Simulation summary

- monoclinic hafnium(IV) oxide: LDA calculated energy gap 3.83 eV; vs observed: band gap = 5.9 eV
- lanthanum orthotantalate (C2/c, no. 15): HSE06+D3(BJ) calculated minimum direct band gap 5.872 eV
- TiGeC2 (P63mc): PET-OMat-S (machine-learned potential) ΔE<sub>f</sub> 0.20 eV atom⁻¹
- Co<sub>3</sub>NiCu (R3m, no. 160), +1.6% uniaxial strain along [0001]: PBEsol V/N 10.7 Å³/atom
- TaNbN2 (Imm2), +2.4% biaxial strain in the (001) plane: r2SCAN+rVV10 DOS near E<sub>F</sub> (about ±0.2 eV) 0.038 states/eV per atom
- Mo<sub>4</sub>SSe<sub>7</sub> (Pm, no. 6), -1.5% biaxial strain in the (001) plane: rev-vdW-DF2 (remark: doubtful) m<sub>e</sub>* 0.51 m_0
- GeSi<sub>3</sub>O<sub>8</sub> (Immm, no. 71), +2.25% biaxial strain in the (001) plane, other dimensions held: rigid-ion Morse (force field) elastic strain energy 19.82 meV per atom, avg. in-plane stress (+ = tension) 15.54 GPa
- Pb<sub>2</sub>BiNbO<sub>6</sub> (Pmm2, no. 25): LDA calculated minimum direct band gap 1.413 eV
- GaAl (P-3m1, no. 164): PBE V/N 17.7 Å³/atom
- Al4TeSe2S (P3m1): PBE+D3(BJ) ΔE<sub>f</sub> -0.59 eV atom⁻¹
- Rb<sub>2</sub>KAsF<sub>6</sub> (Fm-3m, no. 225): HSEsol calculated minimum direct band gap 5.870 eV
- Sc<sub>2</sub>FeBiO<sub>6</sub> (R3, no. 146): PBE maximum local spin moment 3.776 μ_B, hole effective mass (harmonic mean over directions) 2.715 m_0
- Zr<sub>3</sub>Se<sub>4</sub>Te<sub>2</sub> (P-3m1, no. 164): PBE (remark: doubtful: it includes the strain energy of another functional's geometry) ΔE<sub>f</sub> -1.20 eV atom⁻¹
- RuFe (R-3m, no. 166): PBEsol (remark: not the ground state) net magnetic moment μ 0.73 μB/atom
- CrPtTe<sub>4</sub> (P-3m1, no. 164): SCAN DOS near E<sub>F</sub> (about ±0.2 eV) 0.264 states/eV per atom, spin polarisation near the Fermi level 6.28 %, maximum local spin moment 3.241 μ_B
- CrTaS<sub>4</sub> (Cmmm, no. 65): PBEsol DOS near E<sub>F</sub> (about ±0.2 eV) 0.414 states/eV per atom, spin polarisation near the Fermi level 38.82 %, maximum local spin moment 2.396 μ_B
- tin(II) sulfate (Pnma, no. 62): MACE-MPA-0 (machine-learned potential) V/N 15.7 Å³/atom; vs observed: volume = 13.87 Å³/atom (diffraction)
- TbNi2B2 (C2/c): PBE ΔE<sub>f</sub> -0.56 eV atom⁻¹
- FeNiAs2O8 (Pc): r²SCAN net magnetic moment μ 0.17 μB/atom
- TiSnS<sub>2</sub>Se<sub>2</sub> (Cm, no. 8): PET-OMat-S (machine-learned potential) Hill shear modulus 19.59 GPa, VRH-averaged elastic modulus E 49.33 GPa, Poisson's ratio ν<sub>H</sub> in the Hill approximation 0.259, longitudinal acoustic velocity (polycrystalline average) 3.676 km s⁻¹, S-wave velocity of the polycrystalline material 2.095 km s⁻¹, Debye temperature Θ<sub>D</sub> from the average sound velocity 240.0 K
- Ti<sub>2</sub>GeO<sub>6</sub> (C222, no. 21): mBJ hole effective mass (harmonic mean over directions) 3.175 m_0
- LiNiO6I (P312): HSEsol calculated energy gap 2.78 eV
- antiperovskite Fe<sub>3</sub>GaC, spins ferromagnetic: r²SCAN net magnetic moment μ 1.21 μB/atom
- MgFeO2 (R-3m), +3% uniaxial strain along [1-100]: PBE a-axis length 3.051 Å, unit-cell parameter c 15.06 Å, mass density 4.691 g/cm^3, mean nearest-neighbour (NN) spacing 2.118 Å, distance from magnesium to the closest atom in its first coordination shell 2.097 Å, longest Mg–X distance (X = first-shell neighbor) 2.143 Å